| crystal | space group | measured | functional | E_f [eV per atom] |
|---|---|---|---|---|
| tetragonal GaS2 | P-4m2 | - | r²SCAN+rVV10 | -0.38 |
| monoclinic Li2PoS3 | C2/c | - | r²SCANh | -0.83 |
| Gd2PdAuSe5 | P-1 | - | r²SCAN+rVV10 | -1.21 |
| grattarolaite (Fe3O3(PO4)) | - | - | r²SCAN+U | -1.97 |
| Ba3Sn4Ge2 | P-3m1 | - | DFT (r2SCAN) | -0.66 |
| monoclinic CaPbBi2O8 | P2 | - | DFT (r2SCAN) | -1.33 |
| orthorhombic MnCoAsF | Pmmn | - | r²SCAN+rVV10 | -1.06 |
| monoclinic Mg2Fe2Se5 | C2 | - | r²SCAN+rVV10 | -0.69 |
| tetragonal YSc2Ge | P4/mmm | - | DFT (r2SCAN) | -0.60 |
| Ti2RuO | P21/m | - | DFT (r2SCAN) | -1.73 |
| triclinic BaLaMnF7 | P-1 | - | r²SCAN+U | -3.94 |
| beta-PbO2 | P4_2/mnm | formation enthalpy -277 kJ/mol, or -0.957 eV/atom (rutile, 298 K) | DFT (r2SCAN) | -0.96 |
| Ca3Sb | I4/mmm | - | DFT (r2SCAN) | -0.74 |
| trigonal Ni2MnO6 | P-31m | - | r²SCAN+U+rVV10 | -1.02 |
| NiGeO2 | P1 | - | hybrid DFT (HSE06) | -1.17 |
| triclinic Ba2Sr2BeO5 | P-1 | - | r²SCAN+rVV10 | -2.93 |
| monoclinic La3Pd7Ge4 | C2/m | - | DFT (r2SCAN) | -0.85 |
| tetragonal In2O | P4/nmm | - | DFT (r2SCAN) | -1.02 |
| tetragonal Pb2TiO3 | I4mm | - | r²SCAN+U+rVV10 | -2.11 |
| InSiS | P2/m | - | r²SCAN+rVV10 | -0.43 |
| triclinic CrC3O6 | P-1 | - | r²SCAN+U+rVV10 | -1.50 |
| triclinic CuRu2OI6 | P-1 | - | r²SCAN+rVV10 | -0.25 |
| SbO2 | Pna21 | formation enthalpy -907.5 kJ/mol for Sb2O4 (cervantite, 298.15 K) | DFT (r2SCAN) | -1.50 |
| tetragonal Ba2ScSi2O7Br | P4bm | - | hybrid DFT (HSE06) | -3.10 |
| tetragonal NiSn2Te3 | P4/mmm | - | r²SCAN+rVV10 | -0.03 |
| tetragonal LiMnO2 | I4_1/a | LiMnO2 (Pmmn): formation enthalpy -839.4 kJ/mol, or -2.175 eV/atom (powder, 300 K) | r²SCANh | -2.18 |
| orthorhombic LaCo4Ru | Cmmm | - | DFT (PBEsol) | 0.06 |
| SrLa3SbSe4 | Cmc21 | - | DFT (r2SCAN) | -2.11 |
| Fe3O4 | Cmcm | Fe3O4 (magnetite, Fd-3m): formation enthalpy -1118.4 kJ/mol (298.15 K) | r²SCAN+U | -1.56 |
| tetragonal Ba2FeN2 | I4/mmm | - | DFT (r2SCAN) | -0.52 |
| triclinic Li4MoO5 | P-1 | - | DFT (r2SCAN) | -2.29 |
| tetragonal Fe5Be2Si | I4/mcm | - | DFT (r2SCAN) | -0.17 |